Calculated properties

[PBEsol] Sc2TiN (Immm), lattice parameters set to Sc2ZrN values (remark: without LO-TO splitting): maximum zone-center phonon frequency (no LO-TO splitting) = 523 cm⁻¹
[PBEsol] Zr2WAu (Fm-3m) (remark: without LO-TO splitting): maximum zone-center phonon frequency (no LO-TO splitting) = 199 cm⁻¹
[CHGNet 0.3.0+D3(BJ) (machine-learned potential)] CdZnSeTe (I212121) (remark: without LO-TO splitting): maximum zone-center phonon frequency (no LO-TO splitting) = 182 cm⁻¹
[PBEsol] ScGaAl2N4 (Pmm2), (001) in-plane biaxial strain of -1% (remark: without LO-TO splitting): maximum zone-center phonon frequency (no LO-TO splitting) = 698 cm⁻¹
[r²SCAN] Ag2PbSe2Te (Cmc21) (remark: without LO-TO splitting): maximum zone-center phonon frequency (no LO-TO splitting) = 192 cm⁻¹
[PBEsol] Gd3GaO (Pm-3m), -2.4% uniaxial strain along [001] (remark: not the ground state; without LO-TO splitting): maximum zone-center phonon frequency (no LO-TO splitting) = 471 cm⁻¹
[r²SCAN] TlHF2 (R-3m), -1% uniaxial strain along [0001] (remark: without LO-TO splitting): maximum zone-center phonon frequency (no LO-TO splitting) = 1212 cm⁻¹
[SevenNet-l3i5 (machine-learned potential)] WCoGe (P63mc) (remark: without LO-TO splitting): maximum zone-center phonon frequency (no LO-TO splitting) = 268 cm⁻¹
[PET-MAD-S 1.6+D3(BJ) (machine-learned potential)] Zn2SeTe (P3m1), at a pressure of 1 GPa (remark: without LO-TO splitting): maximum zone-center phonon frequency (no LO-TO splitting) = 244 cm⁻¹
[HSE06+D3] gamma-gallium monoselenide, -2% [1-100] uniaxial strain (remark: without LO-TO splitting): maximum zone-center phonon frequency (no LO-TO splitting) = 314 cm⁻¹ [lab value: unstrained GaSe (γ, R3m): highest zone-centre phonon 307.4 cm⁻¹ (single crystal, 298 K, A1 mode, Raman scattering)]
[r²SCAN] Ba3Sc4O9 (R-3) (remark: without LO-TO splitting): maximum zone-center phonon frequency (no LO-TO splitting) = 724 cm⁻¹
[r²SCAN] Pb5Se4Te (R-3m), +2% biaxial strain parallel to (0001), zero out-of-plane strain (remark: without LO-TO splitting): maximum zone-center phonon frequency (no LO-TO splitting) = 139 cm⁻¹
[MACE-MPA-0 (machine-learned potential)] ZrNbCO (P4/mmm) (remark: without LO-TO splitting): maximum zone-center phonon frequency (no LO-TO splitting) = 464 cm⁻¹
[MACE-MPA-0+D3(BJ) (machine-learned potential)] H4SnNCl3 (R3), at a pressure of 4.5 GPa (remark: without LO-TO splitting): maximum zone-center phonon frequency (no LO-TO splitting) = 3294 cm⁻¹
[PBEsol] HfTaNi4Si4 (Cmmm), at a pressure of 10 GPa (remark: without LO-TO splitting): maximum zone-center phonon frequency (no LO-TO splitting) = 588 cm⁻¹
[HISS] α-copper(I) gallium oxide (remark: without LO-TO splitting): maximum zone-center phonon frequency (no LO-TO splitting) = 762 cm⁻¹ [lab value: highest zone-centre phonon 729 cm⁻¹ (rhombohedral delafossite, Raman spectroscopy)]
[PBEsol] PbSnTe2 (R3m), ε = +2.4% along [1-100], all other strain components zero (remark: without LO-TO splitting): maximum zone-center phonon frequency (no LO-TO splitting) = 126 cm⁻¹ [lab value: unstrained Pb0.5Sn0.5Te (alloy, cubic rocksalt, Fm-3m): highest zone-centre phonon 29.04 cm⁻¹ (5 K, inelastic neutron scattering)]
[PBEsol] Al3AsSb2 (I-4m2), +3% [001] uniaxial strain (remark: without LO-TO splitting): maximum zone-center phonon frequency (no LO-TO splitting) = 349 cm⁻¹
[PBEsol] Sc3In2GaN6 (P-3m1) (remark: without LO-TO splitting): maximum zone-center phonon frequency (no LO-TO splitting) = 624 cm⁻¹
[PBEsol] GaAl4N5 (I-4), at a pressure of 10 GPa (remark: without LO-TO splitting): maximum zone-center phonon frequency (no LO-TO splitting) = 767 cm⁻¹
[LDA+SOC] Li2TlPO4 (I-42m) (remark: without LO-TO splitting): maximum zone-center phonon frequency (no LO-TO splitting) = 984 cm⁻¹
[PET-OMat-S (machine-learned potential)] FeCu4In (F-43m) (remark: not the ground state; without LO-TO splitting): maximum zone-center phonon frequency (no LO-TO splitting) = 339 cm⁻¹
[B3LYP] Ca3SeC3 (P-6m2), -0.75% [0001] uniaxial strain (remark: without LO-TO splitting): maximum zone-center phonon frequency (no LO-TO splitting) = 1743 cm⁻¹
[LDA] tetragonal CHN (I4mm), at 3 GPa (remark: without LO-TO splitting): maximum zone-center phonon frequency (no LO-TO splitting) = 2822 cm⁻¹
[r²SCAN] GeSe2 (germanium(IV) selenide) (I4/mcm), lattice parameters set to PbSe2 values (remark: doubtful: differences from other cells or methods may come from unequal k-meshes, smearings or other settings; without LO-TO splitting): maximum zone-center phonon frequency (no LO-TO splitting) = 244 cm⁻¹
[SevenNet-0 (machine-learned potential)] AgInSnO4 (I-4) (remark: without LO-TO splitting): maximum zone-center phonon frequency (no LO-TO splitting) = 658 cm⁻¹
[r²SCAN] Ca4PBr5 (C2/m) (remark: without LO-TO splitting): maximum zone-center phonon frequency (no LO-TO splitting) = 283 cm⁻¹
[PBEsol] HgZn7S4Se4 (P3m1) (remark: without LO-TO splitting): maximum zone-center phonon frequency (no LO-TO splitting) = 330 cm⁻¹
[MACE-MPA-0+D3(BJ) (machine-learned potential)] Na2YSbSe4 (P2/m) (remark: without LO-TO splitting): maximum zone-center phonon frequency (no LO-TO splitting) = 213 cm⁻¹
[r2SCAN+D3(BJ)] SnSSe (P63mc) (remark: without LO-TO splitting): maximum zone-center phonon frequency (no LO-TO splitting) = 329 cm⁻¹
[PBEsol] Sn3Si7 (R3m) (remark: without LO-TO splitting): maximum zone-center phonon frequency (no LO-TO splitting) = 470 cm⁻¹
[PBEsol] NiAlGe (F-43m), at a pressure of 12 GPa (remark: without LO-TO splitting): maximum zone-center phonon frequency (no LO-TO splitting) = 337 cm⁻¹